crystal, symmetry, system, expt., theory, remark, result
2H-GaSb, -, -, "GaSb (F-43m): highest zone-centre phonon = 226 cm⁻¹ (by Raman scattering, on a bulk sample)", GGA-PBEsol, without LO-TO splitting, highest zone-center phonon frequency 224 cm-1
Bi2Se3, -, sheet, -, GGA-PBEsol, -, calculated smallest direct gap 1.211 eV
SbRb₃, #225, on the lattice of SbK3, "SbRb3 (cubic, Li3Bi type, Fm-3m): band gap = 1.0 eV (p-type)", HSE06@PBE, -, calculated band gap 1.6 eV
TiMo₃Co₈, #115, -1% biaxial strain in the (001) plane, -, GGA-PBEsol, -, net magnetic moment 0.3 μB/atom
4H-Ge, -, "+2.25% biaxial strain in the (0001) plane, other dimensions held", -, GGA-PBE, -, mean distance to the nearest neighbour 2.523 Å; shortest distance from Ge to its first shell of neighbours 2.509 Å; longest distance from Ge to its first shell of neighbours 2.540 Å
CrO₂, #62, no spin, -, GGA-PBE, -, density of states within about 0.4 eV of the Fermi level 0.845 states/eV per atom
Rb₂PbCl₆, #225, -, -, r2SCAN0, -, calculated smallest direct gap 3.210 eV
ordered InP₀.₃₇₅As₀.₆₂₅, #6, -, -, r2SCAN meta-GGA, -, hole mass (harmonic mean over directions) 0.076 m_e
ordered ZnS₀.₅Se₀.₅, #115, -1% biaxial strain in the (001) plane, -, CHGNet 0.3.0 (machine-learned potential), -, volume 22 Å³/atom
Mn3Co2RuGe6, Cmmm, -, -, PET-OMat-S (machine-learned potential), without LO-TO splitting, highest zone-center phonon frequency 354 cm-1
ZrNbCl₆, #225, -, -, LDA (VWN), -, density of states within about 0.2 eV of the Fermi level 0.618 states/eV per atom
Mg₂TiGeO₆, #146, -, -, PET-OMat-S (machine-learned potential), -, bulk modulus 161 GPa
GaAlO3, R3m, -, -, PBE+D3(BJ), -, static dielectric constant 11
Au₂PbSnO₄, #164, at 10 GPa, -, GGA-PBE, doubtful, lattice constant a 3.392 Å; lattice constant c 12.69 Å; mean distance to the nearest neighbour 2.073 Å; shortest distance from Au to its first shell of neighbours 1.978 Å; longest distance from Au to its first shell of neighbours 2.059 Å
WTi₃Si₂Ge₂, #6, -2.4% biaxial strain in the (001) plane, -, r2SCAN meta-GGA, -, "energy relative to the unstrained cell 13.46 meV/atom; mean in-plane stress, positive in tension -5.910 GPa"
Sc3AlN4, Pmmm, -, -, PET-MAD-S 1.6 (machine-learned potential), -, formation energy -2.0 eV/atom
Y₂HfSiO₇, #8, -, -, GGA-PBEsol, -, volume 14 Å³/atom
ordered Sn₁.₅Ge₀.₅C, #156, -, -, PET-OMat-S (machine-learned potential), doubtful: it includes the strain energy of another functional's geometry, formation energy 0.7 eV/atom
ordered SnS₁.₂₅Se₀.₇₅, #160, "-2.25% uniaxial strain along [1-100], other dimensions held", -, PET-OMAD-S (machine-learned potential), -, "energy relative to the unstrained cell 3.121 meV/atom; uniaxial stress, positive in tension -1.888 GPa"
WCr2B3, Amm2, -, -, GGA-PBE, -, density of states within about 0.4 eV of the Fermi level 0.627 states/eV per atom
CoFe₂Pt₄Ni₅, #25, -, -, MACE-MPA-0 (machine-learned potential), without LO-TO splitting, highest zone-center phonon frequency 238 cm-1
BaAl₂TiO₆, #123, -, -, DFT-LDA, doubtful: it includes the strain energy of another functional's geometry, formation energy -2.9 eV/atom
pyrite-type SnO2, Pa-3, at 8 GPa, SnO2 (P42/mnm) at ambient pressure: band gap = 3.54 eV, LDA (VWN), -, calculated band gap 0.8 eV
HfCuAl, #216, -, -, GGA-PBEsol, -, volume 17 Å³/atom
NbAg₃, #221, on the lattice of VAg3, -, MACE-MPA-0 (machine-learned potential), without LO-TO splitting, highest zone-center phonon frequency 170 cm-1
InGa₂P₃, #156, on the lattice of InGa2As3, -, GGA-PBEsol, -, shear modulus (Hill average) 38.25 GPa; Young's modulus (Hill average) 88.05 GPa; elastic constant C11 95.76 GPa; elastic constant C12 17.02 GPa; elastic constant C13 11.29 GPa
2H-Ag, -, "+1.5% biaxial strain in the (11-20) plane, other dimensions held", -, GGA-PBEsol, -, "density of states within about 0.2 eV of the Fermi level 0.294 states/eV per atom; mean Fermi velocity 12.88 10⁵ m/s; energy relative to the unstrained cell 5.280 meV/atom; mean in-plane stress, positive in tension 3.606 GPa"
Co3Ni3GeSi2, Pm, -, -, GGA-PBEsol, -, density of states within about 0.2 eV of the Fermi level 0.869 states/eV per atom; spin polarisation near the Fermi level -32.81 %; largest spin moment on one atom 0.677 μB
HfV2O6, C2, -, -, GGA-PBEsol, -, density of states within about 0.2 eV of the Fermi level 0.249 states/eV per atom; spin polarisation near the Fermi level 86.55 %; largest spin moment on one atom 0.925 μB
Si₄CGe₃, #6, -, -, GGA-PBE, -, shortest distance from C to its first shell of neighbours 1.933 Å; longest distance from C to its first shell of neighbours 2.221 Å
SnZrTi₂O₈, #25, at 3 GPa, -, PW91, -, calculated band gap 2.3 eV
CaMg₃H₈, #71, at 1.5 GPa, -, r2SCAN0, -, calculated smallest direct gap 5.623 eV